Calculated properties

According to GGA-PBE, the (010) surface of BaSbCl (Cc) (5.3 Å film) (remark: doubtful: the gap is so narrow that the bands may be crossed or inverted) has a computed energy band gap of 0.0 eV. According to PBE+D3(BJ), an ultrathin sheet of ZrTiN2Cl2 (P2/m) (layer number N = 1) has a computed energy band gap of 1.3 eV. According to RPBE, the PdAu (110) surface (P4/nmm) (thickness t = 8.1 Å) has a computed energy band gap of 0.0 eV. In the lab, WS2 (P63/mmc) shows a band gap of 2.21 eV (few layers, 2 layers, 300 K, localized electric force microscopy). At the HSE06@PBE level, a sheet of 2H-WS2 (P63/mmc) (3 layers) shows a computed energy band gap of 1.7 eV. At the DFT-LDA level, the TaNbC2 (11-20) surface (R-3m) (thickness t = 4.7 Å) shows a computed energy band gap of 0.0 eV. At the GGA-PBE level, the (11-20) surface of TaNb3Mo2 (P-3m1) (6.8 Å film) shows a computed energy band gap of 0.0 eV. According to HSE06@PBE, scheelite SrWO4 (I41/a) has a computed energy band gap of 6.3 eV. At the optB88-vdW level, Y4InN5 (Immm) shows a computed energy band gap of 0.8 eV. Measurements on CrPS4 (C2/m) find an optical gap of 1.4 eV (optical absorption edge). According to HSE, CrPS4 (C2/m) has a computed energy band gap of 2.0 eV. According to PBE0@PBE, GeSi5 (Imm2) has a computed energy band gap of 1.7 eV. In the lab, bulk HfS2 (P-3m1) shows a band gap of 2.0 eV (indirect). At the HSE06@PBE level, an ultrathin sheet of 1T-HfS2 (P-3m1) (layer number N = 1) shows a computed energy band gap of 2.1 eV. According to PBE+D3(BJ), HfTe3 (P21/m) has a computed energy band gap of 0.0 eV. According to HSE, Sc4Au4Sn3Ge (P-43m) has a computed energy band gap of 0.4 eV. At the GGA-PBEsol level, the HfWVC3 (11-20) surface (P3m1) (thickness t = 6.3 Å) shows a computed energy band gap of 0.0 eV. According to HSE06@PBE, the SnGeO4 (010) surface (Cmmm) (thickness t = 13.1 Å) has a computed energy band gap of 2.5 eV. According to GGA-PBEsol, the FeSi-type ZrSb (001) surface (thickness t = 8.4 Å) has a computed energy band gap of 0.0 eV. According to GGA-PBE, the Ru2Pt (010) surface (Immm) (thickness t = 3.8 Å) has a computed energy band gap of 0.0 eV. At the GGA-PBE level, Hf3ZrMn8 (P3m1) shows a computed energy band gap of 0.0 eV. According to GGA-PBE, TiTaRu2 (Pmma) has a computed energy band gap of 0.0 eV. At the rSCAN level, an ultrathin sheet of TaS2 (R-3m) (thickness of 3 layers) shows a computed energy band gap of 0.0 eV. At the PBE+D3(BJ) level, PbCdS2 (R-3m) shows a computed energy band gap of 0.8 eV. Experimentally, bulk GaP (zinc blende, F-43m) has a band gap of 2.34 eV (10 K). According to SCAN, the (110) surface of zinc-blende GaP (F-43m) (3.8 Å film) has a computed energy band gap of 2.1 eV. At the r²SCAN+rVV10 level, NaFeAs (P4/nmm) (remark: doubtful) shows a computed energy band gap of 0.0 eV. Experimentally, ZnTiO3 (R-3) has a band gap of 3.1 eV. According to LDA+U, hexagonal ZnTiO3 has a computed energy band gap of 3.3 eV. According to r²SCAN+rVV10+SOC, VMo3S8 (Pm) has a computed energy band gap of 0.0 eV. According to HSE06@PBE, the (11-20) surface of Li2TaNbO6 (R-3) (10.4 Å film) (remark: doubtful: the cells may differ in a second way, such as a distortion that only some of them made, so their differences needn't come from the stated change) has a computed energy band gap of 5.1 eV. According to DFT-LDA, Cs2AgAuI3Cl3 (Fmm2) has a computed energy band gap of 0.9 eV. According to r²SCAN+D3(BJ), Be2I3Br (Cm) has a computed energy band gap of 4.6 eV. According to PBE+D3, an ultrathin sheet of In2GaSe3 has a computed energy band gap of 1.8 eV. According to PBE0@PBE, the (11-20) surface of GaAl2As3 (P3m1) (8.0 Å film) has a computed energy band gap of 2.5 eV. According to DFT-LDA, the ScGaN2 (11-20) surface (R-3m) (thickness t = 4.7 Å) has a computed energy band gap of 0.2 eV. According to rev-vdW-DF2, a (11-20) thin film of HfWC (≈8 Å thick, Hf → Ta substitution at the outermost Hf sites) has a computed energy band gap of 0.0 eV.